In4Al2N5P (Cm, #8), (001) biaxial strain, ε = +3.6%
functional: PBEsol
DOS near EF (about ±0.4 eV): 0.056 states/eV per atom
strain energy: 27.65 meV per atom
average in-plane stress (σxx + σyy)/2 (tensile > 0): 7.944 GPa

Mo3VS8 (Pmm2, #25), (010) biaxial strain, ε = -0.5%
functional: GFN1-xTB (tight binding)
remark: doubtful: it relaxed to a cell whose proportions differ from the given one's by over 8%
DOS near EF (about ±0.4 eV): 0.452 states/eV per atom
strain energy: 0.376 meV per atom
average in-plane stress (σxx + σyy)/2 (tensile > 0): -0.840 GPa

YMn6Sn6 (P6/mmm), +1.2% uniaxial strain along [0001]
functional: SCAN
DOS near EF (about ±0.4 eV): 0.712 states/eV per atom
spin polarisation in the vicinity of the Fermi level: -39.29 %
largest on-site spin moment: 3.273 μB
lab value: unstrained YMn6Sn6 (P6/mmm): ordered moment 2.15 μB (for Mn, roughly, at 2 K, by neutron diffraction)

B2 MnNi
functional: r2SCAN
remark: not the ground state
DOS near EF (about ±0.4 eV): 0.594 states/eV per atom
largest on-site spin moment: 3.738 μB

Mn3O4 (F-43m, #216)
functional: LDA
DOS near EF (about ±0.4 eV): 0.706 states/eV per atom
spin polarisation in the vicinity of the Fermi level: 53.50 %
largest on-site spin moment: 4.305 μB
lab value: Mn3O4 (I41/amd): ordered moment 4.2 μB (give or take 0.1, for Mn²⁺ on the tetrahedral site, the largest, at 10 K, by neutron diffraction, on a powder of the natural mineral)

RuIrCo (P3m1, #156)
functional: revPBE
DOS near EF (about ±0.4 eV): 1.200 states/eV per atom
largest on-site spin moment: 1.361 μB

Sm-type Li
functional: r2SCAN
DOS near EF (about ±0.4 eV): 0.431 states/eV per atom

Hf2NbTi5Si8 (Pmm2)
functional: optB88-vdW
DOS near EF (about ±0.4 eV): 0.581 states/eV per atom

K2AuF4 (C2/m, #12), P2/c symmetry prior to optimization
functional: r2SCAN
remark: doubtful
DOS near EF (about ±0.4 eV): 0.337 states/eV per atom

Cd3S2Se (P2/m), -2.4% biaxial strain in the (001) plane
functional: PBE+SOC
DOS near EF (about ±0.4 eV): 0.086 states/eV per atom

LaRu4P12 (Im-3), -0.5% biaxial strain in the (001) plane
functional: optB88-vdW
remark: doubtful
DOS near EF (about ±0.4 eV): 0.186 states/eV per atom

MgAl2 (Fmmm, #69)
functional: r2SCAN+D3(BJ)
DOS near EF (about ±0.4 eV): 0.374 states/eV per atom

Sn4SSeTe6 (P3m1)
functional: PBEsol
DOS near EF (about ±0.4 eV): 0.548 states/eV per atom

A7 Sb
functional: PBEsol
remark: doubtful: the k-mesh, or the interpolation on it, may be too coarse
DOS near EF (about ±0.4 eV): 0.198 states/eV per atom

Ti3V2Si3 (P63/mcm, #193), (10-10) biaxial strain, ε = -2%
functional: PBE
DOS near EF (about ±0.4 eV): 0.643 states/eV per atom

Nb4C3Si (P63/mmc, #194), -3% [0001] uniaxial strain, lateral dimensions fixed
functional: PBEsol
remark: doubtful
DOS near EF (about ±0.4 eV): 0.362 states/eV per atom
strain energy: 13.67 meV per atom

HfMn2 (P63/mmc), +2% biaxial strain in the (11-20) plane
functional: PBEsol+SOC
DOS near EF (about ±0.4 eV): 1.239 states/eV per atom

Co3Ni4Si4 (P3m1, #156), lattice fixed to that of Co3Ni4Ge4
functional: LDA
DOS near EF (about ±0.4 eV): 0.796 states/eV per atom

Mo3Ru3Al5 (Cm, #8), biaxially strained by +2.4% in the (001) plane, cell otherwise fixed
functional: LDA
DOS near EF (about ±0.4 eV): 0.753 states/eV per atom
strain energy: 19.34 meV per atom
average in-plane stress (σxx + σyy)/2 (tensile > 0): 8.255 GPa

Ta3Nb4VN8 (Cm, #8), (001) biaxial strain, ε = +2.4%
functional: PBEsol
DOS near EF (about ±0.4 eV): 0.145 states/eV per atom
strain energy: 26.75 meV per atom
average in-plane stress (σxx + σyy)/2 (tensile > 0): 16.39 GPa

Ag6TeSe5 (P3m1, #156)
functional: LDA
DOS near EF (about ±0.4 eV): 0.338 states/eV per atom

SnMoS4 (Imma, #74), at a pressure of 1 GPa
functional: WC
DOS near EF (about ±0.4 eV): 0.486 states/eV per atom

IrAl (R-3m, #166)
functional: PBEsol
DOS near EF (about ±0.4 eV): 0.502 states/eV per atom

TiP (P63/mmc)
functional: r2SCAN
DOS near EF (about ±0.4 eV): 0.647 states/eV per atom
spin polarisation in the vicinity of the Fermi level: 9.69 %
largest on-site spin moment: 0.359 μB